First-principles data

1. BaLa₂In₂Se₇ (Pbam), structure relaxed with r2SCAN+rVV10: HISS calculated Eg (direct) 1.86 eV
2. orthorhombic SrZrO₃ (Pnma), r2SCAN-optimized structure: DD-RSH-CAM with spin-orbit coupling calculated Eg (direct) 6.65 eV
3. HgCl₂ (Pnma), structure relaxed with r2SCAN+rVV10: G0W0 from r²SCAN calculated Eg (direct) 5.22 eV; vs observed: optical gap = 4.45 eV (300 K, optical absorption edge)
4. almandine (Fe₃Al₂Si₃O₁₂): hybrid DFT (HSE06) calculated Eg (direct) 3.89 eV
5. rock-salt CrN: r²SCANh calculated Eg (direct) 1.65 eV
6. ErCl₃ (C2/m): rev-vdW-DF2 (remark: 4f levels left out) calculated Eg (direct) 4.71 eV
7. NaInO2 (R-3m), on the r2SCAN structure: hybrid DFT (HSE06) calculated Eg (direct) 3.67 eV; vs observed: band gap = 3.9 eV (rhombohedral delafossite, powder, diffuse reflectance spectroscopy)
8. Zn₂Mo₃O₈ (P6₃mc): SCAN calculated Eg (direct) 1.97 eV; vs observed: smallest direct gap = 1.9 eV (single crystal, photoelectrochemical photocurrent spectrum)
9. Tl₄Ta₂S₁₁ (P-1): r²SCANh calculated Eg (direct) 2.32 eV
10. gamma-CuI (F-43m): revPBE+D3 calculated Eg (direct) 1.40 eV; vs observed: band gap = 2.95 eV
11. ZrSe₃ (P2₁/m): revTPSS calculated Eg (direct) 0.60 eV
12. Tl₂Hg₃S₄ (C2/c): LAK calculated Eg (direct) 2.34 eV
13. spinel CdCr₂O₄: r²SCAN0 calculated Eg (direct) 5.56 eV
14. BaIn2O4 (P21/c), on the r2SCAN structure: B3LYP calculated Eg (direct) 3.03 eV; vs observed: band gap = 2.8 eV (monoclinic, powder, diffuse reflectance)
15. LiBa₄Ga₅Se₁₂ (P-42₁c): DFT-PBE calculated Eg (direct) 1.76 eV
16. orthorhombic Sb₂Se₃: hybrid DFT (HSE06) calculated Eg (direct) 1.50 eV; vs observed: smallest direct gap = 1.17 eV (orthorhombic, 298 K)